Computed values

Crystal & Space group & System & experiment & Theory & Remark & Result \\
\hline
Hf$_{2}$S$_{8}$TiZr & P2/m & sheet, 2-layer & - & r2SCAN+D3(BJ) & - & average electron effective mass 0.60 m_0 \\
Ge$_{2}$PdPt$_{3}$Si$_{2}$ & Pm & - & - & DFT (r2SCAN) & doubtful: it includes the strain energy of another functional's geometry & heat of formation -0.5 eV per atom \\
ε-Ag$_{3}$Sn & Pmmn & (100) facet, 4.8 Å slab & - & DFT-PBEsol & doubtful: the k-mesh, or the interpolation on it, may be too coarse & electronic density of states near the Fermi level (within about 0.2 eV) 0.471 states/eV per atom \\
As$_{2}$CoLi$_{2}$Mn & P$\bar{4}$m2 & (001) facet, 6.2 Å slab & - & DFT-PBE & doubtful & E$_{surf}$ 0.3 J/m² \\
Bi$_{2}$MnTe$_{4}$ & R$\bar{3}$m & - & - & revTPSS & - & magnetic moment 0.7 Bohr magnetons per atom \\
Au$_{3}$InO$_{2}$ & R$\bar{3}$m & (0001) facet, 6.8 Å slab & - & DFT-PBEsol & - & mean nearest-neighbour distance 2.070 Å; slab thickness between the outermost nuclei 4.653 Å; shortest nearest-neighbor distance 2.014 Å \\
AlGaO$_{3}$ & R$\bar{3}$ & (0001) facet, 13.3 Å slab & - & DFT-PBEsol & - & electron affinity (EA) 2.9 eV \\
CoCuGe2 & Pmn21 & Pd substituting for Co, 25% Pd & - & AM05 & - & electronic density of states near the Fermi level (within about 0.4 eV) 0.402 states/eV per atom \\
Mg$_{2}$O$_{3}$Zn & Immm & (001) facet, 13.6 Å slab & - & DFT-PBE & - & ionization potential 4.4 eV \\
2H graphite (C) & - & F$_\text{i}^{0}$, 36 atoms/cell & - & rVV10 & doubtful: the moment doesn't fit the electron count, so bands are partly filled on this k-mesh & net spin magnetisation per cell 0.556 Bohr magnetons; largest on-site spin moment 0.058 Bohr magnetons \\
C$_{2}$TaV & P4/mmm & (110) facet, 10.9 Å slab & - & DFT-PBE & - & work function Φ 3.9 eV \\
2H-CuScO2 & P63/mmc & - & volume = 12.78 Å³/atom (200 K, diffraction) & DFT-PBEsol & - & atomic volume 13 A^3/atom \\